First-principles data

[r²SCANh] zinc-blende gallium monoarsenide, under +2.25% shear between [110] and [001]: computed Eg (direct) = 1.454 eV, E_strained − E_unstrained = 2.208 meV/atom, shearing stress = 1.391 GPa [experiment: unstrained GaAs (cubic, F-43m): band gap = 1.42 eV (direct)]
[HSE06] BeO (beryllium monoxide) [F-43m], pressure: 2 GPa: computed Eg (direct) = 9.647 eV [experiment: BeO (P63mc) at ambient pressure: band gap = 10.6 eV]
[HSE06] Cs2FeCdC6N6 [Fm-3m], pressure: 8 GPa: computed Eg (direct) = 6.325 eV
[GW (G0W0 from PBE)] ordered Cd0.5Mg0.5S0.75Se0.25 [R3m]: computed Eg (direct) = 2.784 eV
[rVV10] BiNO2F6 [Cmmm]: computed Eg (direct) = 2.519 eV
[HSE06] YScIn2N4 [C2/m]: computed Eg (direct) = 3.138 eV
[HSE06] AlNbO4 (aluminum orthoniobate) [P2/c], (100)-plane biaxial strain: +2%, cell clamped out of plane: computed Eg (direct) = 4.782 eV
[WC] Ga2AlNAs2 [I-4m2], pressure: 2.5 GPa (remark: doubtful: the gap is so narrow that the bands may be crossed or inverted): computed Eg (direct) = 0.028 eV
[optB88-vdW] In2AlP2As [I-4m2]: computed Eg (direct) = 0.638 eV
[MS2] Pb3CdS2Se2 [R3m], uniaxial strain ∥ [11-20]: -1.5%: computed Eg (direct) = 0.698 eV
[evGW@r²SCAN] ordered Ge0.5Si0.5O2 [I41md], uniaxial strain ∥ [110]: -2%: computed Eg (direct) = 6.824 eV
[HSE06] zinc-blende magnesium selenide [F-43m]: computed Eg (direct) = 3.638 eV [experiment: band gap = 4.0 eV (zincblende)]
[LDA] Li4NI [R-3m]: computed Eg (direct) = 2.075 eV
[HSE06] Ba4Y3LuO10 [Cm], -1% (010) biaxial strain: computed Eg (direct) = 4.100 eV
[HSE06+D3(BJ)] In2Te5 (diindium pentatelluride) [C2/m], uniaxial strain ∥ [010]: +1.5%: computed Eg (direct) = 1.442 eV, E_strained − E_unstrained = 1.204 meV/atom, uniaxial stress (tension positive) = 0.808 GPa
[r²SCAN+D4] Ga2Al3PSb4 [R3m], +4.5% shear strain between [0001] and [11-20]: computed Eg (direct) = 0.399 eV
[r2SCAN] MgCd2BeSe4 [Pm], in the unit cell of MgCd2BeS4: computed Eg (direct) = 2.241 eV
[HSE06] chalcopyrite ZnSnN2 [I-42d]: computed Eg (direct) = 1.180 eV
[r2SCAN] M'-type yttrium orthotantalate, +1% (100) biaxial strain: computed Eg (direct) = 4.961 eV [experiment: unstrained YTaO4 (C2/c): band gap = 5.0 eV (transmittance)]
[LDA] Ga2S2Se [Imm2]: computed Eg (direct) = 0.699 eV
[r2SCAN] BaIn2P2 [R-3m]: computed Eg (direct) = 0.415 eV
[LDA] LuAlO3 (lutetium orthoaluminate) [P21/m]: computed Eg (direct) = 4.190 eV
[HSE06] InGaS2 [Pmn21], -0.8% uniaxial strain along [010]: computed Eg (direct) = 2.886 eV
[PBE0-1/3] Ta2S5 [C2/c]: computed Eg (direct) = 2.114 eV
[rVV10] Sr2GeI6 [R-3m]: computed Eg (direct) = 1.901 eV
[HSE06] LiIrSe2 [R-3m], in the unit cell of LiIrS2: computed Eg (direct) = 1.899 eV
[SOGGA11-X] Co2SbAsS2 [P21]: computed Eg (direct) = 3.525 eV
[HSE06] ordered Hf0.5Zr0.5O2 [P21/m]: computed Eg (direct) = 6.139 eV
[PBEsol] Al2GeSe [I-42d]: computed Eg (direct) = 1.299 eV
[HSE06] Cu2InGaO4 [C2/m]: computed Eg (direct) = 2.172 eV
[B1WC] Pb3Zn2STe4 [Cm]: computed Eg (direct) = 1.502 eV
[HSE06] rhombohedral perovskite lanthanum aluminium oxide, (10-10)-plane biaxial strain: +2.4%, cell clamped out of plane: computed Eg (direct) = 5.262 eV [experiment: unstrained LaAlO3 (R-3c): band gap = 5.6 eV (single crystal, optical measurement)]